DFT results

According to MEAM (force field), Co1 Fe2 Ni1 (Pmma) (remark: without LO-TO splitting) has a top zone-centre optical mode of 421 1/cm. At the PET-MAD-S 1.6 (machine-learned potential) level, Al1 N6 Sc3 Y2 (P3m1) (remark: without LO-TO splitting) shows a top zone-centre optical mode of 780 1/cm. According to CHGNet 0.3.0 (machine-learned potential), O6 Sr3 Te1 (R-3) (remark: without LO-TO splitting) has a top zone-centre optical mode of 678 1/cm. Experimentally, ScN (Fm-3m) has a highest zone-centre phonon of 340.7 cm⁻¹ (film, spectroscopic ellipsometry). According to LDA, layered hexagonal ScN (remark: without LO-TO splitting) has a top zone-centre optical mode of 520 1/cm. At the PBEsol level, Ge11 Si1 (Cm) (remark: without LO-TO splitting) shows a top zone-centre optical mode of 386 1/cm. In experiments on unstrained Cu2O (cuprite, Pn-3m), the highest zone-centre phonon is 605 cm⁻¹ (single crystal, infrared reflectance with Kramers-Kronig transformation). According to PBEsol, cuprite Cu2O (+1.6% equibiaxial strain in (001)) (remark: without LO-TO splitting) has a top zone-centre optical mode of 661 1/cm. At the PET-OMAD-S (machine-learned potential) level, Cs2AuInI6 (P4/mmm) (remark: without LO-TO splitting) shows a top zone-centre optical mode of 146 1/cm. At the PET-MAD-S 1.6 (machine-learned potential) level, C1 Si1 Zr2 (Pmm2) (remark: without LO-TO splitting) shows a top zone-centre optical mode of 402 1/cm. At the r2SCAN level, Al2AsSb (P3m1) (-2% biaxial strain in the (0001) plane) (remark: without LO-TO splitting) shows a top zone-centre optical mode of 384 1/cm. In the lab, unstrained Te (crystalline tellurium, P3121) shows a highest zone-centre phonon of 142 cm⁻¹ (Raman scattering). According to rev-vdW-DF2, trigonal Te (P3_221) (+0.8% equibiaxial strain in (0001)) (remark: without LO-TO splitting) has a top zone-centre optical mode of 126 1/cm. At the PBEsol level, hexagonal NbB2 (ε = +2% along [0001], all other strain components zero) (remark: without LO-TO splitting) shows a top zone-centre optical mode of 808 1/cm. At the PET-OMat-S (machine-learned potential) level, C5 Mo6 (C2/m) (remark: without LO-TO splitting) shows a top zone-centre optical mode of 667 1/cm.